Calculated properties

r²SCAN+rVV10 run on K1 S2 Sb1(112̄) slab [C2/c] finished: surface energy per unit area = 0.33 J/m²
r²SCAN run on Rb4OBr2 [I4/mmm] finished: ion-clamped dielectric constant (r²SCAN) = 2.60
r²SCAN run on GaSb-I finished: shear modulus = 35 GPa, elastic modulus (E) = 85.7 GPa; vs measured: shear modulus 34.2 GPa (isotropic average of measured elastic constants), Young's modulus 88 GPa (zincblende, isotropic polycrystal average)
r²SCAN run on B2 Bi1 O6 Y1(101̄7) slab [R3̄] finished: VBM depth below vacuum = 5.76 eV
HSE run on Ca5 Mn1 O6 [C2/m] finished: largest site-resolved magnetic moment = 4.37 μB, μ0M = 0.00 T, ferromagnetic stabilization energy relative to the lowest competing magnetic order = -5 meV per magnetic atom
r²SCAN run on Hf1 O4 V1 [P2/c] finished: ΔHf = -3.19 eV atom⁻¹
r²SCAN run on Na1 Pb2 Rh1(041) slab [Cmcm] finished: surface energy per unit area = 0.52 J/m²
PBEsol+DMFT at 600 K, paramagnetic run on Li2 Mn4 N3 [P2₁/c] finished: largest DMFT instantaneous on-site magnetic moment (z component) = 4.27 μB, largest long-lived local moment along one axis in paramagnetic DMFT = 4.17 μB, DMFT spectral gap in the paramagnetic state = 0.0 eV
r²SCAN run on Be17 Ca12 O29 [F4̄3m] finished: bulk modulus K = 113 GPa
r²SCAN run on Nb3 O6 Ti1 [R3̄] finished: ΔHf = -2.80 eV atom⁻¹
r²SCAN run on TaVSi [Fmmm], no spin finished: shear modulus = 111 GPa, elastic modulus (E) = 282 GPa
r²SCAN+rVV10 run on Ba1 S1 Se2 [P2₁] finished: average volume per atom = 26.8 Å³ per atom